Calculated properties

Crystal, Space group, Case, measured, Method, Remark, Result
AlInGa6Sb6As2, Imm2, -1.6% uniaxial strain along [010], -, DFT-r2SCAN, -, energy relative to the unstrained structure 1.874 meV atom⁻¹; axial stress under uniaxial loading (tensile positive) -1.370 GPa
MnZn3, Pm-3m, on the lattice of MnNi3, -, WC, -, calculated electronic band gap 0.00 eV
CsLiI₂, "P-3m1, trigonal", -, -, MACE-MPA-0 (machine-learned potential), -, E_f -1.42 eV per atom
CdNiFe4O8, R3m, on the lattice of MgNiFe4O8, -, LDA+U, -, maximum local spin moment 4.185 Bohr magnetons
Ga₃V₃N₈, "P-6, hexagonal", +2% biaxial strain in the (0001) plane, -, PET-OMAD-S (machine-learned potential), -, V/N 13.1 Å3/atom
cubic Laves phase YIr₂, -, -, volume = 17.58 Å³/atom (diffraction), DFT-PBEsol, -, V/N 17.5 Å3/atom
FePt₂Ni₃, "P4/mmm, tetragonal", -1% biaxial strain in the (001) plane, -, DFT-PBEsol, -, "near-Fermi-level density of states (DOS, window half-width ≈ 0.2 eV) 1.259 states/eV per atom; spin polarisation in the vicinity of the Fermi level -51.74 %; maximum local spin moment 2.725 Bohr magnetons; energy relative to the unstrained structure 2.301 meV atom⁻¹; average in-plane stress (tensile positive) -3.066 GPa"
Ga₃AlAs₄, "I-42m, tetragonal", +1% uniaxial strain along [100], -, rev-vdW-DF2, -, electron effective mass m* 0.04 m₀
InS, "C2/m, monoclinic", -, -, PBE+D3(BJ), -, lowest optical-branch frequency at the BZ center (negative for an imaginary mode) 53.68 cm-1
PbSnTe₂, "P4/mmm, tetragonal", +0.75% uniaxial strain along [100], -, PET-MAD-S 1.6 (machine-learned potential), -, V/N 34.0 Å3/atom
half-Heusler ScNiSb, -, -, -, DFT-PBE, -, isotropic shear modulus μ (Hill approximation) 65.90 GPa; modulus of elasticity (Hill average) 163.0 GPa; c11 194.2 GPa; c12 57.77 GPa; c44 64.41 GPa
ScNbO₄, "P-4m2, tetragonal", at 12 GPa, "ScNbO4 (monoclinic wolframite-type, P2/c) at ambient pressure: band gap = 4.8 eV (powder, UV-vis diffuse reflectance)", DFT-HSE06, -, calculated smallest valence-to-conduction band gap at the same k-point 3.735 eV
Mg₂SiO₄, "P-3m1, trigonal", -1% uniaxial strain along [0001], "unstrained Mg2SiO4 (forsterite, Pnma): band gap = 8.7 eV (300 K, normal-incidence specular reflectance)", HSE06@PBE, -, calculated electronic band gap 6.66 eV
ReMoS4, -, sheet, -, DFT-PBEsol, -, average nearest-neighbour interatomic distance 2.378 angstrom; geometric thickness (center to center of the outermost atoms) 3.296 angstrom; a-axis lattice constant 3.082 angstrom; lattice constant b 5.456 angstrom; mean distance between the sulfur site and the 3 closest atoms 2.396 angstrom
CaCu5-type SrCu₅, "P6/mmm, hexagonal", -3% biaxial strain in the (0001) plane, -, DFT-PBEsol, doubtful, energy relative to the unstrained structure 10.37 meV atom⁻¹
spinel ZnNi₂O₄, -, +2.4% biaxial strain in the (111) plane, -, DFT-PBE, -, magnetization M 0.29 Bohr magnetons per atom
CeRuPO, "P4/nmm, tetragonal", -, "a = 4.027 Å (tetragonal ZrCuSiAs type, powder XRD)", DFT-PBEsol, -, a-axis lattice constant 3.975 angstrom; lattice constant c 7.879 angstrom; ρ_calc 7.687 g/cm³; average nearest-neighbour interatomic distance 2.316 angstrom; shortest center-to-vertex distance in the P coordination polyhedron 2.311 angstrom; distance from P to its farthest first-shell neighbor 2.311 angstrom
Ru₂CuAl₆, "C2/m, monoclinic", +4.5% shear strain between [010] and [100], -, WC+SOC, -, "near-Fermi-level density of states (DOS, window half-width ≈ 0.2 eV) 0.207 states/eV per atom"
AuCu3-type LuGa₃, -, -, -, DFT-PBEsol, -, "near-Fermi-level density of states (DOS, window half-width ≈ 0.2 eV) 0.383 states/eV per atom; mean carrier speed at the Fermi energy 7.909 10⁵ m/s; isotropic shear modulus μ (Hill approximation) 45.67 GPa; modulus of elasticity (Hill average) 115.0 GPa; c11 138.8 GPa; c12 49.73 GPa"
CrN, "I4/mmm, tetragonal", -, "CrN (Fm-3m): Young's modulus = 400 GPa (298 K), Poisson's ratio = 0.22 (film); CrN (phase not stated): ordered moment = 2.36 μB (for Cr, 4.2 K, low-temperature distorted phase, neutron diffraction)", DFT-r2SCAN, -, "isotropic shear modulus μ (Hill approximation) 192.8 GPa; modulus of elasticity (Hill average) 470.3 GPa; maximum local spin moment 2.656 Bohr magnetons; Voigt-Reuss-Hill Poisson ratio ν_VRH 0.219; speed of sound (longitudinal, polycrystalline) 9.385 km s⁻¹; polycrystalline transverse sound velocity 5.627 km s⁻¹"
ZnHgSSe, Pmm2, "+3% biaxial strain in the (001) plane, other dimensions held", -, SCAN, -, energy relative to the unstrained structure 18.21 meV atom⁻¹; average in-plane stress (tensile positive) 3.681 GPa
MgZn3S2Se2, Cm, on the lattice of MgCd3S2Se2, -, DFT-PBEsol, -, average nearest-neighbour interatomic distance 2.523 angstrom; mean distance between the zinc site and the 4 closest atoms 2.540 angstrom
Au₃In₂Bi, "C2/m, monoclinic", -, -, DFT-PBE, -, calculated electronic band gap 0.00 eV
TiTa₃Nb₂C₃, "Cm, monoclinic", -1% biaxial strain in the (001) plane, -, DFT-PBEsol, -, "near-Fermi-level density of states (DOS, window half-width ≈ 0.2 eV) 0.296 states/eV per atom; energy relative to the unstrained structure 3.747 meV atom⁻¹; average in-plane stress (tensile positive) -4.407 GPa"
InLiO, "C2/m, monoclinic", -, -, DFT-PBEsol, -, mean distance between the lithium site and the 2 closest atoms 1.883 angstrom
CoNiF₄, "Cmmm, orthorhombic", "+3.6% biaxial strain in the (001) plane, other dimensions held", -, LDA (VWN)+U, -, magnetization M 0.17 Bohr magnetons per atom
wurtzite ZnS, -, started as wurtzite, volume = 19.81 Å³/atom (diffraction), Stillinger-Weber (force field), -, V/N 19.7 Å3/atom
WMo, "Cmmm, orthorhombic", -0.75% biaxial strain in the (010) plane, -, DFT-PBE, doubtful, energy relative to the unstrained structure 3.079 meV atom⁻¹
RuIr₃Sn₄, "R3, rhombohedral", -, -, PET-OMat-S (machine-learned potential), -, isotropic shear modulus μ (Hill approximation) 49.46 GPa; modulus of elasticity (Hill average) 135.3 GPa; c11 237.4 GPa; c12 139.2 GPa; c13 139.4 GPa; c33 226.8 GPa
MgZnO₂, "P-6m2, hexagonal", -1% biaxial strain in the (10-10) plane, -, WC, -, energy relative to the unstrained structure 1.034 meV atom⁻¹; average in-plane stress (tensile positive) -1.609 GPa
cubic perovskite BaMoO₃, "Pm-3m, cubic", at 20 GPa, -, PET-MAD-S 1.6 (machine-learned potential), -, V/N 12.0 Å3/atom
WHf3Se2Te6, P3m1, -, -, rev-vdW-DF2, -, E_f -0.58 eV per atom